Computed values

At the rVV10 level, Ta2Mo3S10 (space group Cm) shows a calculated band gap of 0.00 eV.
At the HISS level, the Ta-Pd-Zn compound Ta2Pd9Zn (space group P4/mmm) shows an average DOS within approximately ±0.4 eV of the Fermi level of 0.283 states/eV per atom.
At the DD-r2SCANH level, α-LaB3O6 shows a calculated largest spacing between adjacent energy levels near the Fermi level of 9.282 eV and a calculated energy gap between occupied and unoccupied states of 9.282 eV.
At the optB88-vdW level, the (001) surface plane of Sr2ZnO3 (strontium zinc oxide) (space group C2/c) (t_film = 17.7 Å) shows a valence band maximum below the vacuum level of 4.71 eV.
At the PBEsol level, In3Se4 (space group C2/m) shows a bulk modulus B of 43 GPa.
At the r2SCAN+rVV10 level, the Nb_W defect in a sheet of Ag2WSe4 (silver tungsten selenide) (substituted fraction x = 1/4) shows a calculated largest spacing between adjacent energy levels near the Fermi level of 1.219 eV and a calculated energy gap between occupied and unoccupied states of 0.000 eV.
At the PBEsol level, Co2B (cobalt boride) (space group I4/mcm) shows a V/N of 8.4 A^3/atom. When it is measured, the volume is 8.85 Å³/atom (diffraction).
At the HSE12+SOC level, a sheet of WMoSSe3 (space group Pmc21) (2 layers) (remark: doubtful) shows an electron affinity χ of 4.03 eV.
According to r2SCAN, CsRbAgP (space group Ama2) has a Debye temperature from elastic wave velocities of 138.7 K.
At the r2SCAN level, the (11-20) surface of Y2PtTe (space group R3m) (6.2 Å film) shows a mean nearest-neighbour distance of 2.816 Å, a film thickness (nucleus to nucleus) of 4.650 Å and a minimum interatomic distance of 2.674 Å.
At the HISS level, the Mo_Bi defect in Cu3BiS4 (copper bismuth sulfide) (space group Pmn21) (substituted fraction x = 1/4) shows an average DOS within approximately ±0.4 eV of the Fermi level of 0.330 states/eV per atom.
At the HSE06 level, the V_Al^0 defect (site 1 of 6) in Al6N4PSb (space group Cm) (supercell size: 24 atoms, reference: pure elements) (remark: doubtful: it includes the strain energy of another functional's geometry) shows an E_f of 2.39 eV.